First-principles data

1. BaVBi2 in I4/mmm: PBE calculated bandgap 0.00 eV
2. FeSnF4 in Cmmm, orthorhombic, fixed FeCoF4 cell: PBE mean distance to the closest neighbouring atom 1.955 Å, ⟨d⟩ from the Sn site to its 6 NNs 2.204 Å
3. Au5Ag in P2/m, +1.2% biaxial strain in the (001) plane: PET-OMAD-S (machine-learned potential) mean atomic volume 17.0 Å^3/atom
4. β-silicon nitride in P6_3/m, hexagonal, +1.5% axial strain along [0001] at fixed cross-section: PBE+D3 calculated smallest direct gap 4.192 eV; vs experimental value: unstrained Si3N4 (cubic spinel, Fd-3m): band gap 4.8 eV (powder, soft X-ray absorption and emission spectroscopy)
5. AlW2Mo3 in Pm, monoclinic, biaxially strained by -1% in the (100) plane: r2SCAN mean density of states in a window of roughly ±0.2 eV centred on E_F 0.488 states/eV per atom, energy difference ΔE with respect to the unstrained lattice 4.692 meV per atom, mean in-plane stress σ_∥ (positive = tensile) -4.750 GPa
6. cubic perovskite calcium titanate: PBE unit cell dimension a 3.880 Å, ρ_calc 3.865 g cm⁻³, mean distance to the closest neighbouring atom 2.101 Å; vs experimental value: a = 3.85 Å (cubic perovskite, pseudocubic); CaTiO3 (perovskite, Pnma): density 3.98 g/cm³
7. L10 NiPt in P4/mmm, tetragonal: AM05 mean density of states in a window of roughly ±0.2 eV centred on E_F 1.490 states/eV per atom, avg. Fermi velocity v_F 3.160 10⁵ m/s, spin polarization near E_F -52.32 %, highest spin magnetic moment among all atomic sites 0.767 μ_B; vs experimental value: Ni0.5Pt0.5 (alloy, Fm-3m): ordered moment 0.28 μB (for Ni, magnetic diffuse neutron scattering)
8. ZnCd3Se2Te2 in P3m1, trigonal: PBE ρ_calc 5.393 g cm⁻³, mean distance to the closest neighbouring atom 2.703 Å, unit cell dimension a 4.447 Å, cell parameter along the c axis 14.66 Å, ⟨d⟩ from the Zn site to its 4 NNs 2.657 Å
9. InSbTe2Se, sheet: r2SCAN mean distance to the closest neighbouring atom 2.901 Å, vertical distance between the top and bottom atoms 6.992 Å, unit cell dimension a 4.186 Å, ⟨d⟩ from the In site to its 6 NNs 2.925 Å
10. HgCdSe2 in P3m1, at 1 GPa: PBEsol+D3(BJ) mean atomic volume 27.3 Å^3/atom
11. hexagonal lanthanum oxide, uniaxially strained by +2% along [1-100]: PBE energy difference ΔE with respect to the unstrained lattice 1.335 meV per atom, σ (uniaxial, tension positive) 1.271 GPa
12. SnF2 (stannous fluoride) in Fm-3m, cubic: LDA mean atomic volume 15.6 Å^3/atom; vs experimental value: SnF2 (P212121): volume 18.11 Å³/atom (diffraction)
13. LaW2MnO8 in P-1, triclinic: PBE+U mean atomic volume 14.3 Å^3/atom
14. L21 VCo2Al: WC mean density of states in a window of roughly ±0.2 eV centred on E_F 0.533 states/eV per atom, avg. Fermi velocity v_F 2.370 10⁵ m/s, spin polarization near E_F 82.23 %, highest spin magnetic moment among all atomic sites 0.876 μ_B; vs experimental value: ordered moment 0.92 μB (for Co)
15. TiSiC2 in P3m1, +2% biaxial strain in the (0001) plane: PBEsol (remark: doubtful) reciprocal of the direction-averaged inverse hole effective mass 1.423 mₑ
16. Ho4Ni13C4 in Cmmm, orthorhombic: PBE unit cell dimension a 11.70 Å, lattice constant b 11.96 Å, cell parameter along the c axis 3.843 Å